{"compound": "Ca5Rh19P12", "space_group": "P-62m", "method": "r²SCAN", "net magnetic moment [μB per atom]": 0.00}
{"compound": "Al1 Hf1 Mn1", "space_group": "No. 63", "method": "r²SCAN", "net magnetic moment [μB per atom]": 0.00}
{"compound": "Co3 Cs4 F10", "space_group": "No. 64", "method": "HSE", "net magnetic moment [μB per atom]": 0.00}
{"compound": "indium antimonide-I", "method": "r²SCAN", "net magnetic moment [μB per atom]": 0.00}
{"compound": "Pt1 Ru1 V2", "space_group": "No. 65", "method": "r²SCAN", "net magnetic moment [μB per atom]": 0.00}
{"compound": "Co3Zn5", "space_group": "Cmmm", "method": "r²SCAN", "net magnetic moment [μB per atom]": 0.57}
{"compound": "Al3 Co1 Hf2", "space_group": "No. 194", "method": "r²SCAN", "net magnetic moment [μB per atom]": 0.29}
{"compound": "L21 Ni₂MnSb", "method": "r²SCAN", "net magnetic moment [μB per atom]": 1.08, "experiment": "saturation moment per atom 0.8175 μB (low-temperature magnetization)"}